Task: estimate the r²SCAN+SOC result for In2B2N2SbAs (space group #8).
Answer: formation enthalpy -0.02 eV atom⁻¹

Task: estimate the DFT (r2SCAN) result for Sr3TiAl2O9 (space group #164).
Answer: formation enthalpy -3.06 eV atom⁻¹

Q: What does DFT (LDA) give for Mg2Zr3In3 (space group #21) (remark: doubtful: it includes the strain energy of another functional's geometry)?
A: The formation enthalpy is -0.12 eV atom⁻¹.

Task: estimate the rVV10 result for CrGa2O4 (space group #164).
Answer: formation enthalpy -1.81 eV atom⁻¹

Task: estimate the RPA@r²SCAN result for BaSi2 (space group #186).
Answer: formation enthalpy -0.34 eV atom⁻¹
In experiments on BaSi2 (Pnma), the formation enthalpy is -140 kJ/mol (powder, Knudsen effusion vapour pressures).

Q: What does DFT (LDA) give for K2HSI (space group #11)?
A: The formation enthalpy is -1.34 eV atom⁻¹.

Task: estimate the PET-OMat-S (machine-learned potential) result for SrHfNiAs2 (space group #119).
Answer: formation enthalpy -0.85 eV atom⁻¹

Task: estimate the DFT-PBEsol result for Ca2MgTe3 (space group Cc).
Answer: formation enthalpy -1.16 eV atom⁻¹